Computed values

HSE06 hybrid DFT predicts that KBaP (F-43m) (+2.4% biaxial strain in the (110) plane) has a D_calc of 3.017 g/cm3, an average nearest-neighbor distance of 3.297 Å, a shortest Ba–X distance (X in the first shell) of 3.292 Å, a maximum first-shell bond length around barium of 3.379 Å and a lattice strain perpendicular to the (110) planes of -1.956 %.

r2SCAN meta-GGA predicts that Ag2HfSe3 (C2/m, No. 12) (remark: doubtful) has a hole effective mass m_h* harmonically averaged over directions of 0.820 m_0.

rMS-RPBEl gives GaY3Zn2 (P-3m1, No. 164) a density of states within about 0.2 eV of the Fermi energy of 0.810 states/eV per atom.

DFT-LDA gives Ir2Mo3Nb4 (P-3m1, No. 164) a density of states within about 0.2 eV of the Fermi energy of 0.931 states/eV per atom.

DFT-LDA predicts that an atomically thin sheet of ordered NbS1.5Te0.5 (uniaxial ε = -1.6% along the shortest lattice translation) has a density of states within about 0.2 eV of the Fermi energy of 0.789 states/eV per atom, a strain-induced change in total energy of 1.741 meV/atom and a uniaxial stress (tension positive) of -1.209 N/m.

HSE06 hybrid DFT predicts that InN2Zr3 (P63/mmc, No. 194) (remark: doubtful: it includes the strain energy of another functional's geometry) has a formation energy of -1.42 eV per atom.

DFT-LDA predicts that C20H20F6O4PS12 (P-1) has a density of states within about 0.4 eV of the Fermi energy of 0.067 states/eV per atom.

r2SCAN meta-GGA predicts that Cd5Pb3S7Te (Cm, No. 8) has a formation energy of -0.62 eV per atom.

GGA-PBEsol gives Mg3WCu12 (P4/mmm) a density of states within about 0.4 eV of the Fermi energy of 0.525 states/eV per atom.

PBEsol+DMFT gives Ag3Co5 (Pmm2, No. 25) a largest persistent d-electron local moment in the paramagnet of 1.551 μ_B, a max. d-shell μ_inst of 1.821 μ_B and a ratio of the quasiparticle effective mass to the band mass of 4.495.

r2SCAN meta-GGA gives fluorite titanium dioxide (Fm-3m, No. 225) a cell volume per atom of 9.2 Å3/atom. Experiment gives TiO2 (P42/mnm) a volume of 10.41 Å³/atom (diffraction).

r2SCAN meta-GGA predicts that CaAgSb (Pnma) (+1.5% biaxial strain in the (001) plane) has a cell volume per atom of 25.4 Å3/atom. In the lab, unstrained CaAgSb (Pnma) shows a volume of 24.75 Å³/atom (diffraction).

HSE06 hybrid DFT predicts that SbTa5 (P2/m, No. 10) has a density of states within about 0.2 eV of the Fermi energy of 0.518 states/eV per atom.

GGA-PBEsol gives Ba4CuLi3Pd4Zn4 (R3m, No. 160) a bulk modulus K of 43 GPa.

HISS gives AsMnRu2 (P4/mmm, No. 123) (magnetic moments in a 120° spiral) a density of states within about 0.4 eV of the Fermi energy of 0.383 states/eV per atom and a max. atomic spin moment m_s of 4.111 μ_B.

DFT-LDA predicts that ordered Mo0.5W0.5Ru3Ge4 (R3, No. 146) has a density of states within about 0.4 eV of the Fermi energy of 0.616 states/eV per atom.

HSE06 hybrid DFT gives Cu2In4AsPSe4 (C222) a calculated electronic band gap of 0.64 eV.

GGA-PBEsol predicts that CdS3Sn3Te (R3m, No. 160) has a D_calc of 4.744 g/cm3, an average nearest-neighbor distance of 2.584 Å, a lattice parameter a of 7.783 Å, a lattice parameter c of 13.86 Å and an average Sn-site bond length (4 nearest neighbors) of 2.890 Å.

SevenNet-0 (machine-learned potential) predicts that ordered Si2.5Sn1.5C (Cm, No. 8) has a polycrystalline shear modulus in the Voigt-Reuss-Hill approximation of 16.17 GPa, an isotropic Young's modulus in the Voigt–Reuss–Hill (VRH) scheme of 44.94 GPa, a Poisson's ratio (Hill) of 0.390, a polycrystalline longitudinal elastic wave velocity v_l of 4.579 km/s, a polycrystalline shear wave velocity of 1.946 km/s and a Debye temperature from elastic wave velocities of 240.3 K.

r2SCAN meta-GGA gives Al4CoGe2Sc2 (I4/mmm, No. 139) (biaxially strained by -2.4% in the (100) plane) a lattice parameter c of 18.32 Å, a D_calc of 4.583 g/cm3, an average nearest-neighbor distance of 2.500 Å, a shortest Ge–X distance (X in the first shell) of 2.680 Å, a maximum first-shell bond length around germanium of 2.834 Å and a lattice strain perpendicular to the (100) planes of 1.143 %.

GGA-PBEsol gives Ni3O (P6322, No. 182) (remark: without LO-TO splitting) a highest optical phonon frequency at Γ of 426 cm-1.

MACE-MPA-0 (machine-learned potential) gives Ge2SiSn3 (P3m1, No. 156) (biaxially strained by +0.75% in the (0001) plane) a cell volume per atom of 28.9 Å3/atom.

r2SCAN+D4+SOC predicts that Ga3InN3Sb (Cm, No. 8) has a density of states within about 0.2 eV of the Fermi energy of 0.473 states/eV per atom.

PBEsol+DMFT predicts that MoSe3Te3W2 (P3m1, No. 156) has a largest persistent d-electron local moment in the paramagnet of 0.119 μ_B, a max. d-shell μ_inst of 1.815 μ_B and a ratio of the quasiparticle effective mass to the band mass of 1.050.